DFT results

1. Mg8SeTe7 (space group No. 156): HSE06 atomic volume 32.8 Å³/atom
2. Ti2NbMoN2 (space group P4mm): r2SCAN+D3(BJ) atomic volume 12.2 Å³/atom
3. Sc2RuIr (space group P4/mmm): PET-OMAD-S (machine-learned potential) atomic volume 16.0 Å³/atom
4. strontium palladium fluoride SrPdF6 (space group No. 225): HSE06 atomic volume 19.9 Å³/atom
5. Mg3CdTe3S (space group No. 160): vdW-DF3-opt2 atomic volume 31.1 Å³/atom
6. C5P4 (space group No. 161): PET-OMAD-S+D3(BJ) (machine-learned potential) atomic volume 17.4 Å³/atom
7. gallium arsenide GaAs: AFQMC atomic volume 22.6 Å³/atom; vs experimental value: volume 22.59 Å³/atom (diffraction)
8. bismuth niobium oxide BiNbO4 (space group No. 15), +1% (001) biaxial strain: LC-ωPBE atomic volume 13.0 Å³/atom; vs experimental value: unstrained BiNbO4 (P-1): volume 13.55 Å³/atom (diffraction)
9. BaZrN2 (space group I-42d): OFR2 atomic volume 19.0 Å³/atom
10. barium calcium sulfide BaCa2S3 (space group No. 71): GGA-PBEsol atomic volume 26.6 Å³/atom
11. YScO4 (space group Cm), at 3 GPa: PET-OMAD-S (machine-learned potential) atomic volume 11.3 Å³/atom
12. Zr-Cd compound Zr2Cd (space group No. 194): HSE06 atomic volume 22.2 Å³/atom
13. palladium oxide Pd3O4 (space group No. 65): r²SCAN atomic volume 12.4 Å³/atom
14. W-Pd-Zn compound WPd6Zn (space group No. 123): MACE-MPA-0 (machine-learned potential) atomic volume 15.1 Å³/atom
15. Y2GeS (space group R-3m): r²SCAN atomic volume 23.6 Å³/atom
16. Sn2MoSiO6 (space group No. 146): r2SCAN+rVV10 atomic volume 14.7 Å³/atom
17. Ge6SiC (space group No. 156), -0.75% (0001) biaxial strain: HISS atomic volume 19.1 Å³/atom
18. CsRbThPbS4 (space group No. 10): GGA-PBEsol atomic volume 30.1 Å³/atom
19. barium strontium zinc germanide BaSrZnGe (space group No. 160): r²SCAN atomic volume 35.6 Å³/atom
20. B11 TiAg (space group No. 129), uniaxially strained by +0.8% along [110]: GGA-PBEsol atomic volume 16.6 Å³/atom; vs experimental value: unstrained TiAg (P4/mmm): volume 17.17 Å³/atom (diffraction)
21. bismuth thallium fluoride BiTlF6 (space group No. 148): PET-OMat-S (machine-learned potential) atomic volume 20.1 Å³/atom
22. Ca2Au3Si (space group Pmm2): rMS-RPBEl atomic volume 22.4 Å³/atom
23. Pt-Au-Zn compound PtAu2Zn (space group No. 99): GGA-PBEsol atomic volume 15.5 Å³/atom
24. Ca4NAsTe (space group Cmcm): r²SCAN atomic volume 24.6 Å³/atom